Compound & Symmetry & System & Method & Remark & Result \\
\hline
BaPbScTaO6 & R3m & (01-12) surface & r2SCAN & - & surface energy σ 1.05 J/m2 \\
Cd₃Te₂Se & Cc & Cu in an interstitial position (Cuᵢ) & r2SCAN+rVV10 & - & change in total magnetization of the cell upon insertion of one Cu atom 0.00 μ_B \\
CaLaAlHfO6 & Pc & - & a hybrid's calculation of manganese's light (HSE06 ΔSCF on r2SCAN+U's structure, scaled to measurement) & - & Mn²⁺ emission energy 1.47 eV \\
Co₈Ni₈Ga₁₆H & I4mm & spin-restricted & r2SCAN & - & density 9.01 g/cm^3; E_coh 3.91 eV atom⁻¹; density of states at the Fermi level 0.77 per eV per atom \\
Ca3Si2O7 & Ima2 & - & an estimate of Ce³⁺'s light (r2SCAN+U ΔSCF and a learned potential's force constants, scaled to measurement) & - & estimated photon energy of 5d → 4f emission from trivalent cerium 3.10 eV \\
RbInAsTe & Cmcm & - & r2SCAN+rVV10 & - & volume 37.5 Å³ per atom \\
Ba₂SrLa₅Ga₁₂ & Pmm2 & - & r2SCAN+rVV10 & - & net magnetization 0.05 μ_B/atom \\
LiSc₂(SH)S₃ (001) surface & Pm & - & r2SCAN & may be polar & surface energy σ 0.31 J/m2 \\
RaCN₂ & R-3m & - & HSE06 & - & theoretical smallest direct gap 4.72 eV \\
NiAl₂TiO₆ (10-14) surface & R3 & - & r2SCAN+U & - & surface energy σ 1.48 J/m2 \\
CuMg₃AlTe₅ & C222 & - & r2SCAN+rVV10 & - & volume 30.7 Å³ per atom \\
β-CuI (10-10) surface & P-3m1 & - & r2SCAN+D4 & - & surface energy σ 0.18 J/m2 \\